First-principles data

HSE06 hybrid DFT gives Pt3Pd2 (P-3m1) (on the lattice of Pt3Au2) a theoretical band gap of 0.00 eV.
r2SCAN meta-GGA gives Zn2YSi2 (P4/mmm) a DOS near E_F (about ±0.4 eV) of 0.292 states/eV per atom and a maximum zone-centre phonon frequency ω_max of the modelled cell of 474.6 cm⁻¹.
r2SCAN+D3(BJ) predicts that SiN2 (Pa-3) (+1.5% axial strain in the [110] direction) has an ε_s of 10.7.
OFR2 gives Ni2CoGa (F-43m) a mean atomic volume of 11.1 Å³/atom.
Measurements on CaSi2 (layered Zintl phase, R-3m) at ambient pressure find a highest zone-centre phonon of 415 cm⁻¹ (powder, Raman spectroscopy). BLYP gives AlB2-type CaSi2 (P6/mmm) (at 5 GPa) (remark: without LO-TO splitting) a highest Γ-point phonon frequency of 405 cm⁻¹.
GGA-PBEsol predicts that Mg2Pt4Ag2B (I4/mmm) has an intrinsic resistivity at 300 K of 8.0 μΩ·cm.
GGA-PBEsol gives rock-salt scandium monosulfide (+2.4% axial strain in the [110] direction) a DOS near E_F (about ±0.2 eV) of 0.508 states/eV per atom, an average v_F of 7.366 10⁵ m/s, an E(ε) − E(0) of 3.665 meV per atom and a uniaxial tensile stress (negative in compression) of 2.814 GPa.
optB88-vdW gives Ag5In (P-62m) an E_form of -0.02 eV per atom.
GAM gives Ga3AlAs2Sb2 (R3m) a second-order elastic constant C44 of 29.27 GPa, a Voigt-Reuss-Hill Poisson ratio ν_VRH of 0.217, a Vickers hardness (empirical model) of 4.755 GPa, a v_L (polycrystal) of 4.325 km s⁻¹, a v_t (polycrystal) of 2.600 km s⁻¹ and a Debye temperature Θ_D from the average sound velocity of 281.8 K.
r2SCAN meta-GGA predicts that Rh2Cu3 (R-3m) has a DOS near E_F (about ±0.2 eV) of 0.841 states/eV per atom.
PET-OMAD-S (machine-learned potential) predicts that InGa4N4Sb (R3m) (remark: without LO-TO splitting) has a highest Γ-point phonon frequency of 665 cm⁻¹.
SCAN0 predicts that MgB2C2 (Pnnm) (remark: doubtful: the step to a band edge, which was taken from another method's bands, may not hold here) has a theoretical band gap of 3.14 eV.
HSE06 hybrid DFT gives Tl2Li3I5 (C2/m) a ρ of 5.045 g/cm3, a mean distance to the closest neighbouring atom of 2.939 Å, a lattice constant a of 15.59 Å, a b lattice parameter of 4.563 Å, a unit-cell parameter c of 11.11 Å and a conventional-cell β of 117.6 °.
GGA-PBEsol gives CuIrGeS4 (Imma) a lowest ω_opt(Γ) (< 0 if imaginary) of 95.00 cm⁻¹.
HSE06 hybrid DFT gives Mg3Zn3SSe2Te3 (Pm) a theoretical band gap of 2.28 eV.
GGA-PBEsol gives Sc2MnCo2Sn (P-3m1) a mean atomic volume of 15.1 Å³/atom.